{"formula": "trigonal dihafnium nitride(01-13) surface", "sg": "P-3m1", "xc": "r²SCAN", "workfunction [eV]": 3.59}
{"formula": "CaSc2O4", "sg": "Fd-3m", "lab value": "CaSc2O4 (Pnma): volume 11.80 Å³/atom (diffraction)", "xc": "HSE06", "mean atomic volume [Å3/atom]": 13.3}
{"formula": "tetragonal Be15GeSi16As32", "sg": "I-4", "xc": "r²SCANh", "heat of formation [eV/atom]": -0.26}
{"formula": "millerite (nickel monosulfide)", "sg": "R3m", "lab value": "density 5.5 g/cm³ (millerite, given as specific gravity), cohesive energy 4.12 eV per atom (millerite)", "xc": "r²SCAN", "mass per unit volume [g/cc]": 5.40, "decomposition energy (negative if stable) [meV per atom]": 36, "cohesive energy Ec [eV/atom]": 4.24, "DOS at EF [per eV per atom]": 0.33}
{"formula": "wurtzite indium(III) antimonide", "case": "gallium interstitial defect", "xc": "a hydrogen-like model (on r²SCAN+rVV10's band mass)", "remark": "a hydrogen-like estimate", "donor ionization energy ΔED from the conduction band edge [eV]": 0.00, "ionisation energy of the defect's deepest level with respect to the closer band edge [eV]": 0.00}
{"formula": "Nb3GeC", "sg": "Cmcm", "xc": "r²SCAN", "magnetic moment per atom [μB/atom]": 0.00}
{"formula": "tetragonal Gd2BiN", "sg": "P4/nmm", "xc": "r²SCAN", "compression modulus [GPa]": 72}
{"formula": "tetragonal Ba3In2O6(110) surface", "sg": "I4/mmm", "case": "against: water", "xc": "band alignment in G0W0 (on r²SCAN's bands)", "G0W0 driving force for photocatalytic hydrogen evolution at pH 7 [eV]": -0.42, "OER overpotential χ(O₂) supplied by the G₀W₀ valence band edge at pH 7 [eV]": 1.68, "G0W0 limiting driving force for water splitting at pH 7 [eV]": -0.42}
{"formula": "hexagonal Zr3Al3C5", "sg": "P6_3/mmc", "case": "oxygen interstitial defect", "xc": "r²SCAN", "binding energy of a single interstitial O atom [eV]": 0.66, "effective volume of one added oxygen atom [Å³]": 8.7, "net cell magnetic moment change ΔM for one added O atom [μ_B]": 0.00}
{"formula": "monoclinic PtSnO4", "sg": "P2/m", "xc": "r²SCAN", "mean atomic volume [Å3/atom]": 11.5}
{"formula": "Cu5Au4", "sg": "I4/mmm", "xc": "r²SCAN", "magnetic moment per atom [μB/atom]": 0.00}
{"formula": "rhombohedral Mg2TeCl2(0001) surface", "sg": "R-3m", "xc": "r²SCAN+rVV10", "E_vac − E_CBM (semilocal DFT) [eV]": 2.95, "ionisation potential from a semi-local functional [eV]": 4.73}